ZrHg₂Sb [I-4m2], (001) biaxial strain, ε = -0.8% / r2SCAN meta-GGA / cell parameter a 4.273 Å / c-axis length 9.752 Å / ρ_calc 11.46 g/cm^3 / average nearest-neighbor distance 3.021 Å / smallest first-neighbour distance of antimony 3.021 Å / maximum first-shell Sb–neighbour separation r_max 3.241 Å
TlSe-type In₀.₅Ga₀.₅Se / r2SCAN meta-GGA / cell parameter a 8.121 Å / c-axis length 6.329 Å / ρ_calc 5.450 g/cm^3 / average nearest-neighbor distance 2.616 Å / smallest first-neighbour distance of indium 3.164 Å / maximum first-shell In–neighbour separation r_max 3.434 Å [measured: a = 8.051, c = 6.317 Å (X-ray diffraction)]
PtPd2NiGe4 [Pm] / r2SCAN meta-GGA / cell parameter a 5.657 Å / b-axis length 3.593 Å / c-axis length 6.122 Å / ρ_calc 10.10 g/cm^3 / average nearest-neighbor distance 2.445 Å / lattice angle β of the conventional cell 90.16 deg
VW3 [Immm], -0.8% biaxial strain in the (010) plane / r2SCAN meta-GGA / cell parameter a 3.105 Å / b-axis length 4.458 Å / c-axis length 8.749 Å / ρ_calc 16.52 g/cm^3 / average nearest-neighbor distance 2.677 Å / smallest first-neighbour distance of vanadium 2.672 Å